Simulation summary

With AM05, we obtain for Ni2RhAl3 [P3m1] a volume per atom of 13.0 Å³/atom.
With HSE06, we obtain for CsPbBr3 [P4/mbm] (-1.2% biaxial strain in the (001) plane) an average electron effective mass of 0.24 m0.
Calculations on Fe<sub>4</sub>PtPd [F-43m] (moments at tetrahedral angles) with AM05 yield a mean density of states in a window of roughly ±0.2 eV centred on E<sub>F</sub> of 1.194 states/eV per atom, a maximum local spin moment of 2.018 μB and a ΔE vs. the FM-start solution of 181.8 meV per Fe atom.
Calculations on InGaSb2 [P-4m2] with WC yield a volume per atom of 25.7 Å³/atom.
With r2SCAN, we obtain for Tl2VI5Br [I4mm] a volume per atom of 36.7 Å³/atom.
With WC, we obtain for BiMoN<sub>3</sub> [Ama2] a volume per atom of 15.6 Å³/atom.
Calculations on C<sub>5</sub>H<sub>10</sub>N<sub>10</sub>S<sub>2</sub> [P-1] with HISS yield an average electron effective mass of 2.56 m0.
With PET-MAD-S 1.6 (machine-learned potential), we obtain for KNi<sub>2</sub>Sb<sub>2</sub>P<sub>2</sub> [Immm] (+1.5% [010]/[001] shear strain) a strain energy per atom of 0.239 meV/atom and a shearing stress of 0.239 GPa.
Calculations on Nb5Ir [Cmmm] with r2SCAN yield a first-shell Nb bond distance (max.) of 2.846 Å.
Calculations on LaNiRhSn<sub>2</sub> [P4/nmm] with r2SCAN+SOC yield a mean density of states in a window of roughly ±0.2 eV centred on E<sub>F</sub> of 0.483 states/eV per atom.
Calculations on W<sub>2</sub>TiMoTe<sub>8</sub> [P3m1] with HSE06 (remark: doubtful: it includes the strain energy of another functional's geometry) yield a formation enthalpy of -0.31 eV atom⁻¹.
With HSE06, we obtain for Fe4Pt6CoNi [P4/mmm] (at 2 GPa) a mean density of states in a window of roughly ±0.4 eV centred on E<sub>F</sub> of 0.408 states/eV per atom, a spin polarization near the Fermi level of -46.44 % and a maximum local spin moment of 3.450 μB.
With MS-PBEl, we obtain for MgCu5S5Se [P3m1] (+1.5% biaxial strain in the (0001) plane) a computed bandgap of 0.00 eV.
With r2SCAN, we obtain for C4H12Cl2CoN20 [P4nc] (at 8 GPa) (remark: doubtful) an average electron effective mass of 8.58 m0.
With PBEsol+SOC, we obtain for BaGd<sub>2</sub>Se<sub>3</sub> [P-3m1] (using the BaLa<sub>2</sub>Se<sub>3</sub> cell parameters) a computed bandgap of 0.00 eV.
With r2SCAN, we obtain for Pd<sub>2</sub>B [Pnnm] (uniaxially strained by -0.8% along [010]) a unit-cell edge length a of 4.747 Å, a b lattice parameter of 5.092 Å, a unit cell dimension c of 3.159 Å, a D<sub>calc</sub> of 9.728 g/cc, an average nearest-neighbor distance ⟨d<sub>NN</sub>⟩ of 2.113 Å and a smallest first-neighbour distance of boron of 2.113 Å. In experiments on Pd2B (Pnnm), a = 4.692, b = 5.127, c = 3.11 Å (diffraction, on the paper's own axes). In experiments on unstrained Pd2B (orthorhombic, Pnnm), the density is 9.93 g/cm³ (theoretical density from lattice).